* Ir4U3Ge4 in Immm, #71, temperature: 1200: PET-OMat, by classical dynamics at 300 K linear CTE at room temperature (MD, universal potential) 10.3 ppm/°C
* UPdO4 in P-1, #2, no spin: r2SCAN bulk modulus B0 79 GPa
* Re2SiC in P63/mmc, #194: r2SCAN D_calc 14.44 g/cm^3, energy relative to competing phases 322 meV per atom, cohesive energy Ec 6.73 eV atom⁻¹, density of states at the Fermi energy 0.49 per eV per atom
* NbSe2 in P63/mmc, #194: vdW-DF-cx volume per atom 21.0 Å³ per atom; vs measured: volume = 21.44 Å³/atom (diffraction)
* BeCu3LuS4 in Pc, #7: r2SCAN net magnetization 0.00 μB per atom
* CoTcReP in I-4, #82: r2SCAN modulus of elasticity in shear 94 GPa, tensile modulus 251 GPa
* Hg2MgSe3 in Imm2, #44: r2SCAN+rVV10 bulk modulus B0 52 GPa
* BaSi3P2Se4 in C2/c, #15: HSE06 theoretical minimum direct energy gap 2.57 eV
* Li2B2S5 in Cmcm, #63: PBEsol volume per atom 19.2 Å³ per atom; vs measured: volume = 19.45 Å³/atom (diffraction)
* PdCaAs in P-6m2, #187, no spin: r2SCAN bulk modulus B0 75 GPa
* VMn2FeP4 in Cc: r2SCAN D_calc 5.69 g/cm^3, energy relative to competing phases 59 meV per atom, cohesive energy Ec 4.23 eV atom⁻¹, density of states at the Fermi energy 0.28 per eV per atom
* Co4N in Cmcm, #63: PBE net magnetization 1.09 μB per atom